Q: What does PBEsol on HSE06 bands+SOC give for InAlAsSb (space group Pmm2) (at 0.5 GPa)?
A: The electron mobility averaged over all directions at 300 K is 3310 cm2/V·s and the isotropically averaged hole mobility (T = 300 K) is 673.6 cm2/V·s.

Task: estimate the PBEsol on HSE06 bands+SOC result for 2H-WSe$_2$ (+1.8% shear strain between [11-20] and [0001]) (remark: doubtful).
Answer: electron mobility averaged over all directions at 300 K 208.9 cm2/V·s
When unstrained WSe2 (P63/mmc) is measured, the electron mobility is 100 cm²/(V s).

Q: What does PBEsol on HSE06 bands+SOC give for wurtzite MgTe (space group P6$_3$mc)?
A: The electron mobility averaged over all directions at 300 K is 418.4 cm2/V·s, the electron mobility in the ab plane at 300 K is 417.4 cm2/V·s, the c-axis electron mobility at 300 K is 420.4 cm2/V·s, the isotropically averaged hole mobility (T = 300 K) is 28.00 cm2/V·s, the μ$_h$,ab (300 K) is 26.58 cm2/V·s and the c-axis μ$_p$ at 300 K is 30.84 cm2/V·s.

Q: What does PBEsol on HSE06 bands+SOC give for tetragonal MgCaSe$_2$ (space group P4/mmm)?
A: The electron mobility averaged over all directions at 300 K is 87.23 cm2/V·s, the electron mobility in the ab plane at 300 K is 81.83 cm2/V·s and the c-axis electron mobility at 300 K is 98.03 cm2/V·s.

Q: What does PBEsol on HSE06 bands+SOC give for hexagonal WZnN$_2$ (space group P6$_3$/mmc) (-1.5% biaxial strain in the (10-10) plane)?
A: The electron mobility averaged over all directions at 300 K is 111.5 cm2/V·s, the electron mobility μ$_n$ (avg. in strained plane, T = 300 K) is 120.4 cm2/V·s, the electron drift mobility at 300 K, perpendicular to the strain plane is 93.63 cm2/V·s, the isotropically averaged hole mobility (T = 300 K) is 90.39 cm2/V·s, the mean in-plane hole mobility at 300 K (plane of strain) is 84.92 cm2/V·s and the hole mobility perpendicular to the strained plane at 300 K is 101.3 cm2/V·s.

Q: What does PBEsol on HSE06 bands+SOC give for zincblende GaSb?
A: The electron mobility averaged over all directions at 300 K is 48770 cm2/V·s and the isotropically averaged hole mobility (T = 300 K) is 954.4 cm2/V·s.
In the lab, it shows an electron mobility of 5000 cm²/(V s) (295 K) and a hole mobility of 1000 cm²/(V s) (zincblende).

Task: estimate the PBEsol on HSE06 bands+SOC result for GeSiC2 (space group P-6m2) (at 3 GPa).
Answer: electron mobility averaged over all directions at 300 K 176.4 cm2/V·s, electron mobility in the ab plane at 300 K 231.5 cm2/V·s, c-axis electron mobility at 300 K 66.30 cm2/V·s, isotropically averaged hole mobility (T = 300 K) 52.89 cm2/V·s, μ$_h$,ab (300 K) 67.72 cm2/V·s and c-axis μ$_p$ at 300 K 23.23 cm2/V·s

Q: What does PBEsol on HSE06 bands+SOC give for tetragonal ordered Mg$_{0.5}$Zn$_{0.5}$S (space group P$\bar{4}$m2) (-1% biaxial strain in the (001) plane)?
A: The electron mobility averaged over all directions at 300 K is 311.1 cm2/V·s, the electron mobility μ$_n$ (avg. in strained plane, T = 300 K) is 312.7 cm2/V·s, the electron drift mobility at 300 K, perpendicular to the strain plane is 308.1 cm2/V·s, the isotropically averaged hole mobility (T = 300 K) is 23.10 cm2/V·s, the mean in-plane hole mobility at 300 K (plane of strain) is 25.14 cm2/V·s and the hole mobility perpendicular to the strained plane at 300 K is 19.02 cm2/V·s.

Q: What does PBEsol on HSE06 bands+SOC give for tetragonal InSc$_2$N$_3$ (space group I4/mmm) (+0.75% biaxial strain in the (001) plane)?
A: The electron mobility averaged over all directions at 300 K is 242.1 cm2/V·s, the electron mobility μ$_n$ (avg. in strained plane, T = 300 K) is 362.9 cm2/V·s, the electron drift mobility at 300 K, perpendicular to the strain plane is 0.687 cm2/V·s, the isotropically averaged hole mobility (T = 300 K) is 132.8 cm2/V·s, the mean in-plane hole mobility at 300 K (plane of strain) is 194.9 cm2/V·s and the hole mobility perpendicular to the strained plane at 300 K is 8.692 cm2/V·s.

Q: What does PBEsol on HSE06 bands+SOC give for Sc2GaAlN4 (space group I-4)?
A: The electron mobility averaged over all directions at 300 K is 93.54 cm2/V·s, the electron mobility in the ab plane at 300 K is 94.64 cm2/V·s, the c-axis electron mobility at 300 K is 91.36 cm2/V·s, the electron mobility μ$_n$ (avg. in strained plane, T = 300 K) is 94.64 cm2/V·s and the electron drift mobility at 300 K, perpendicular to the strain plane is 91.36 cm2/V·s.

Q: What does PBEsol on HSE06 bands+SOC give for rhombohedral AgSr$_2$P (space group R$\bar{3}$m)?
A: The electron mobility averaged over all directions at 300 K is 240.3 cm2/V·s, the electron mobility in the ab plane at 300 K is 252.8 cm2/V·s and the c-axis electron mobility at 300 K is 215.5 cm2/V·s.

Q: What does PBEsol on HSE06 bands+SOC give for MoN2 (space group P-6m2) (+2.25% biaxial strain in the (0001) plane)?
A: The electron mobility averaged over all directions at 300 K is 899.2 cm2/V·s, the electron mobility μ$_n$ (avg. in strained plane, T = 300 K) is 1083 cm2/V·s, the electron drift mobility at 300 K, perpendicular to the strain plane is 531.8 cm2/V·s, the isotropically averaged hole mobility (T = 300 K) is 2263 cm2/V·s, the mean in-plane hole mobility at 300 K (plane of strain) is 1567 cm2/V·s and the hole mobility perpendicular to the strained plane at 300 K is 3655 cm2/V·s.